[r²SCAN+rVV10] germanium(IV) sulfide [No. 166]: ΔH_f = -0.2 eV per atom; vs measured: GeS2 (P21/c): formation enthalpy = -125 kJ/mol (at 298 K, by fluorine bomb calorimetry)
[DFT (r2SCAN)] La4Sn2NF [No. 31]: cell volume per atom = 29 Å³/atom